Task: estimate the r2SCAN+rVV10 result for monoclinic OsS2Br6 (C2/c, No. 15).
Answer: formation energy from the elements -0.13 eV atom⁻¹

Q: What does r²SCAN give for rhombohedral TiSrBaGeO6 (R3m, No. 160)?
A: The formation energy from the elements is -2.92 eV atom⁻¹.

Task: estimate the HSE06 result for Cu2GeSe3 (Cc).
Answer: formation energy from the elements -0.36 eV atom⁻¹
Measurements on it find a formation enthalpy of -173.9 kJ/mol (powder, 298 K, EMF with a solid Cu+ electrolyte).

Task: estimate the r²SCAN result for V3CN (Cmcm).
Answer: formation energy from the elements -0.88 eV atom⁻¹

Task: estimate the r²SCAN result for BaMgAsH (P63mc).
Answer: formation energy from the elements -0.98 eV atom⁻¹

Q: What does r2SCAN+rVV10 give for orthorhombic rubidium lithium indium bromide RbLi2InBr4 (Amm2, No. 38)?
A: The formation energy from the elements is -1.52 eV atom⁻¹.

Q: What does r²SCAN give for orthorhombic sodium copper aluminum arsenide Na2CuAlAs2 (Pccm, No. 49)?
A: The formation energy from the elements is -0.55 eV atom⁻¹.

Q: What does r2SCAN+U give for CoMnFe2O6 (R3)?
A: The formation energy from the elements is -1.68 eV atom⁻¹.

Task: estimate the PBE result for hexagonal BaPt intermetallic (P63/mmc, No. 194).
Answer: formation energy from the elements -0.80 eV atom⁻¹

Q: What does r2SCAN+U give for rhombohedral scandium aluminum chromium oxide Sc2AlCrO6 (R3, No. 146)?
A: The formation energy from the elements is -3.37 eV atom⁻¹.

Q: What does r2SCAN+rVV10 give for KCrSe2 (R-3m)?
A: The formation energy from the elements is -1.13 eV atom⁻¹.

Task: estimate the HSE06 result for CaC2-II.
Answer: formation energy from the elements -0.02 eV atom⁻¹
Experimentally, CaC2 (I4/mmm) has a formation enthalpy of -14.5 kcal/mol (298 K).

Q: What does r2SCAN+U give for trigonal V3P2O7F2 (P-3m1, No. 164)?
A: The formation energy from the elements is -2.51 eV atom⁻¹.

Task: estimate the r²SCAN result for hexagonal niobium manganese phosphide NbMnP (P-62m, No. 189).
Answer: formation energy from the elements -0.84 eV atom⁻¹

Task: estimate the PBE result for tetragonal YAu2Be2 intermetallic (I4/mmm, No. 139) (spin polarization neglected).
Answer: formation energy from the elements -0.45 eV atom⁻¹

Q: What does r²SCAN give for orthorhombic potassium vanadium oxide K3VO4 (Fmm2, No. 42) (spin polarization neglected)?
A: The formation energy from the elements is -2.33 eV atom⁻¹.

Task: estimate the r2SCAN+rVV10 result for monoclinic NaH4BO4 (C2, No. 5).
Answer: formation energy from the elements -1.62 eV atom⁻¹
In experiments on NaH4BO4 (P-1), the formation enthalpy is -378 kcal/mol (298 K).

Q: What does HSE06 give for rutile VO2 (P42/mnm)?
A: The formation energy from the elements is -2.57 eV atom⁻¹.
Experimentally, VO2 (P42/mnm) has a formation enthalpy of -713 kJ/mol (tetragonal).

Task: estimate the r²SCAN result for TiV2Ni4Pt3 (Cm).
Answer: formation energy from the elements -0.51 eV atom⁻¹

Q: What does r2SCAN+U give for tetragonal strontium iron fluoride SrFeF4 (I4/mcm, No. 140)?
A: The formation energy from the elements is -3.34 eV atom⁻¹.

Q: What does r2SCAN+U+rVV10 give for tetragonal potassium nickel chloride KNiCl3 (I4/mcm, No. 140)?
A: The formation energy from the elements is -1.50 eV atom⁻¹.

Q: What does r²SCAN give for rhombohedral Li2Ga3 intermetallic (R-3m, No. 166)?
A: The formation energy from the elements is -0.20 eV atom⁻¹.

Q: What does r²SCAN give for rhombohedral potassium holmium oxide KHoO2 (R-3m, No. 166)?
A: The formation energy from the elements is -3.05 eV atom⁻¹.

Q: What does rev-vdW-DF2 give for LiGeCl3 (R3c)?
A: The formation energy from the elements is -1.36 eV atom⁻¹.

Q: What does r²SCAN give for cubic Lu2PdZn intermetallic (Fm-3m, No. 225)?
A: The formation energy from the elements is -0.65 eV atom⁻¹.

Task: estimate the r²SCAN result for hexagonal europium iridium boride EuIr6B4 (P6/mmm, No. 191).
Answer: formation energy from the elements -0.44 eV atom⁻¹

Task: estimate the r²SCAN result for Ni3SnP6 (P2/m).
Answer: formation energy from the elements -0.30 eV atom⁻¹

Q: What does r2SCAN+rVV10 give for orthorhombic silver iron chloride AgFeCl3 (C2221, No. 20)?
A: The formation energy from the elements is -0.90 eV atom⁻¹.

Q: What does r²SCAN give for CoNi3Zn2Al2 (P4/mmm)?
A: The formation energy from the elements is -0.42 eV atom⁻¹.

Task: estimate the r²SCAN result for orthorhombic titanium manganese platinum antimonide TiMn2Pt3Sb3 (Amm2, No. 38).
Answer: formation energy from the elements -0.38 eV atom⁻¹

Q: What does r²SCAN give for rhombohedral beryllium vanadium nitride BeV4N5 (R3m, No. 160)?
A: The formation energy from the elements is -1.24 eV atom⁻¹.

Task: estimate the PBE result for spinel Cr2CoO4 (Fd-3m, No. 227).
Answer: formation energy from the elements -1.65 eV atom⁻¹
Experiment gives Cr2CoO4 (Fd-3m) a formation enthalpy of -1430 kJ/mol, or -2.12 eV/atom (298 K, thermochemical tables).